compound; symmetry; functional; V/N [Å³ per atom]; experimental value
C11H13NO3S; P-1; r2SCAN+rVV10; 9.1; -
CsBiUO6; Imma; r²SCAN; 18.7; -
HfZrZn; Fmmm; r²SCAN; 19.6; -
Na2LiSbCl6; R3; r2SCAN+rVV10; 24.0; -
YRhO3; Pnma; r²SCAN; 11.4; -
Li4Ni3Sb(PO4)4; Pm; r2SCAN+U; 10.7; -
Y8CAs3Te3; R-3m; r2SCAN+rVV10; 27.2; -
Y2Mg2Zn15; R-3m; r²SCAN; 16.0; -
(NH4)2FeF5·H2O; Pbcn; r2SCAN+U+rVV10; 8.7; volume 8.93 Å³/atom (diffraction)
Y2TaNbSi2; P-4m2; r²SCAN; 20.8; -
Ba5Sr7; Pmm2; r²SCAN; 61.6; -
Tl3InNp2S6; C2/m; r2SCAN+rVV10; 26.2; -
Ba4ZnIr3O12; R-3m; r²SCAN; 13.9; -
Mn3Rh; I4/mmm; r²SCAN; 14.1; -
Sr3AlSn2; Pnma; r²SCAN; 34.5; -
FeCoSi; P63/mmc; r²SCAN; 11.1; -